Computed values

La4GePTe2 [P2/m]
functional: WC
formation energy: -1.5 eV/atom

GaAlB3N5 [R3m], at 20 GPa
functional: PET-OMAD-S (machine-learned potential)
lowest optical phonon at the zone centre (negative if imaginary): 155.8 cm⁻¹

In2Bi2Se5 [P-3m1]
functional: rVV10
shear modulus (Hill average): 18.14 GPa
Young's modulus (Hill average): 47.68 GPa
elastic constant C11: 73.05 GPa
elastic constant C12: 30.76 GPa
elastic constant C13: 32.06 GPa
elastic constant C33: 53.41 GPa

Ba2IrZnO6 [Fm-3m], at 12 GPa
functional: PBEsol+SOC
remark: not the ground state
computed band gap: 0.0 eV

rhombohedral S [R-3], at 2 GPa
functional: vdW-DF3-opt1
remark: without LO-TO splitting
highest zone-center phonon frequency: 431 cm-1
experimental value: S (R-3) at ambient pressure: highest zone-centre phonon 471 cm⁻¹ (183 K, Raman)

spinel MgV2O4 [Fd-3m], biaxial ε_∥ = +1%, (001) plane
functional: MACE-MPA-0 (machine-learned potential)
remark: not the ground state
volume: 11 Å³/atom
experimental value: unstrained MgV2O4 (Fd-3m): volume 10.66 Å³/atom (diffraction)

ZrTi2Pt3Si3 [P3m1], under biaxial strain of +2% in the (0001) plane, other dimensions fixed
functional: PBEsol
lowest optical phonon at the zone centre (negative if imaginary): 71.10 cm⁻¹
mean electronic relative permittivity: 18.02
long-wavelength refractive index (mean over directions): 4.245

CdGa2S4 [P-42m]
functional: HSE06
elastic constant C33: 68.60 GPa
elastic constant C44: 27.93 GPa
Poisson's ratio (Hill average): 0.301
longitudinal speed of sound in a polycrystal: 4.693 km/s
transverse speed of sound in a polycrystal: 2.504 km/s
elastic Debye temperature: 293.2 K
experimental value: CdGa2S4 (phase not stated): Debye temperature 373 K (80 K, calorimetric, effective value from heat capacity at the stated temperature)